Simulation summary

crystal, symmetry, case, method, remark, result, expt.
ScAl3O6, "P-3m1, trigonal", "(10-10) facet, 8.2-Å-thick slab", rigid-ion Morse (force field), -, specific surface energy 1.9 J/m², -
Ge3SiO8, "C2, monoclinic", "Sb-on-Ge substitution (site 2 of 2), 1 out of 6", PBEsol+D3(BJ), -, net spin magnetisation per cell 1 μB; largest local spin magnetic moment μ_spin 0.213 μB, -
Ge2N2O, "Cmc2_1, orthorhombic", -, PBEsol, doubtful, formation energy from the elements -0.6 eV/atom, -
InGa3AlP5, "R3m, rhombohedral", -, r2SCAN, doubtful, electron effective mass 0.32 m₀, -
wurtzite ZnO, -, "Ga-on-Zn substitution, 1 out of 18", PBEsol, -, lattice parameter along the a axis 3.240 Å; lattice parameter c 5.245 Å; average distance from the impurity site to the 4 nearest atoms 1.884 Å; relative change in volume per atom 0.532 %, -
GeSi5N8, Pm, "O substituting for N (site 3 of 8), 1 in 16", MACE-MPA-0 (machine-learned potential), -, substitution energy -1.8 eV, -
Sc2Ge2Te5, "P-3m1, trigonal", -, revTPSS, doubtful: it includes the strain energy of another functional's geometry, formation energy from the elements -0.7 eV/atom, -
ZrTi3N4, "C2/m, monoclinic", -, r2SCAN, -, lattice parameter along the a axis 5.301 Å; unit cell dimension b 3.062 Å; lattice parameter c 10.17 Å; ρ_calc 5.940 g/cc; mean nearest-neighbor separation 2.149 Å; average distance from Zr to its 6 nearest neighbors 2.255 Å, -
MgZn3O4, "P3m1, trigonal", "(11-20) facet, 8.1-Å-thick slab", PBEsol+D3(BJ), -, E_vac − E_CBM 4.3 eV, -
Au, Fm-3m, "(111) surface, 4.7 Å film", WC, doubtful: it includes the strain energy of another functional's geometry, specific surface energy 1.0 J/m², Au (Fm-3m): mean surface energy 1.39 J/m² (polycrystal)
PtPdSi, "C2/m, monoclinic", "(010) facet, 5.9-Å-thick slab", PBEsol, -, density of states within about 0.2 eV of the Fermi energy 0.341 states/eV per atom, -
cadmoselite (CdSe), -, -, PBE, -, mean atomic volume 30 Å³/atom, volume 28.05 Å³/atom (diffraction)
SnSi3C4, P3m1, -, PBEsol, -, lattice parameter along the a axis 3.200 Å; lattice parameter c 10.55 Å; ρ_calc 4.455 g/cc; mean nearest-neighbor separation 1.911 Å; shortest interatomic contact 1.856 Å, -
Ga4AlP5, "I-4m2, tetragonal", -, MACE-MPA-0+D3(BJ) (machine-learned potential), -, bulk elastic modulus 87 GPa, -
LiAlS2, "P3m1, trigonal", "(11-20) facet, 5.6-Å-thick slab", PBEsol, -, specific surface energy 0.4 J/m², -
InGa2Sb3, "Imm2, orthorhombic", "(100) facet, 8.8-Å-thick slab", PBEsol, -, mean nearest-neighbor separation 2.672 Å; slab thickness d between the centres of the outermost atoms 7.345 Å; shortest interatomic contact 2.631 Å, -
BaSrTa2N2O4, "I-42m, tetragonal", -, MACE-MPA-0 (machine-learned potential), -, mean atomic volume 14 Å³/atom, -
PtSn4, Ccce, "(001) surface, 12.8 Å film", PBEsol, -, vacuum work function 4.3 eV, "PtSn4 (orthorhombic PtSn4, Ccce): work function 4.7 eV (film, (010) face, photoemission secondary electron cut-off)"
alpha-Si3N4, -, "S-on-N substitution (site 1 of 4), 1 out of 16", PW91, -, net spin magnetisation per cell 1 μB; largest local spin magnetic moment μ_spin 0.230 μB, -
Bi2Sb2Se3S3, "Cm, monoclinic", -, SevenNet-l3i5+D3(BJ) (machine-learned potential), -, mean atomic volume 25 Å³/atom, -
In5Al3P7As, "Cm, monoclinic", -, GFN1-xTB (tight binding), -, bulk elastic modulus 68 GPa, -
HfZrCN, "R3m, rhombohedral", "(11-20) facet, 8.1-Å-thick slab", MACE-MPA-0 (machine-learned potential), -, specific surface energy 2.9 J/m², -
Li2NbBiO6, R3, "Ti substituting for Bi, 1 in 4", MACE-MPA-0 (machine-learned potential), -, substitution energy -6.3 eV, -
W2Mo2S7Se, "Pm, monoclinic", "2D sheet, number of layers: 1", LDA, doubtful: it includes the strain energy of another functional's geometry, formation energy from the elements -1.0 eV/atom, -
eta-Ta2N3, -, "(001) facet, 8.1-Å-thick slab", PBE, -, density of states within about 0.2 eV of the Fermi energy 0.193 states/eV per atom, -
AgCu2Sn, "P-6m2, hexagonal", "(11-20) facet, 4.1-Å-thick slab", LDA, -, density of states within about 0.2 eV of the Fermi energy 0.354 states/eV per atom, -
Al5P2As3, Imm2, -, r2SCAN, -, computed width of the largest electronic gap close to EF 1.755 eV; computed E_LUMO − E_HOMO 1.755 eV, -
CdSb2, "Pna2_1, orthorhombic", "(100) facet, 17.0-Å-thick slab", PBE, -, ionization energy 4.5 eV, -
Nb4AlTe8, "F-43m, cubic", "(001) facet, 11.2-Å-thick slab", revPBE, -, density of states within about 0.2 eV of the Fermi energy 0.478 states/eV per atom, -
IrCo3Si4, "R3, rhombohedral", "neutral Si-site vacancy (next to 5 Co, 2 Ir and 6 Si), calculated in a cell of 32 atoms", PBE, -, mean outward NN displacement Δr around the defect -0.025 Å; largest displacement of a host atom 0.156 Å, -
MgInAlO4, "R3m, rhombohedral", -, SevenNet-l3i5 (machine-learned potential), -, isotropic shear modulus μ (Hill approximation) 61.44 GPa; isotropic Young's modulus in the Voigt–Reuss–Hill (VRH) scheme 162.3 GPa; elastic modulus C11 228.9 GPa; elastic modulus C12 116.3 GPa; elastic modulus C13 105.0 GPa; elastic modulus C33 248.2 GPa, -
MoW2O9, "Cmmm, orthorhombic", -, LDA, doubtful: it includes the strain energy of another functional's geometry, mixing enthalpy with respect to P6/mmm WO3 and P6/mmm MoO3 1.049 meV atom⁻¹, -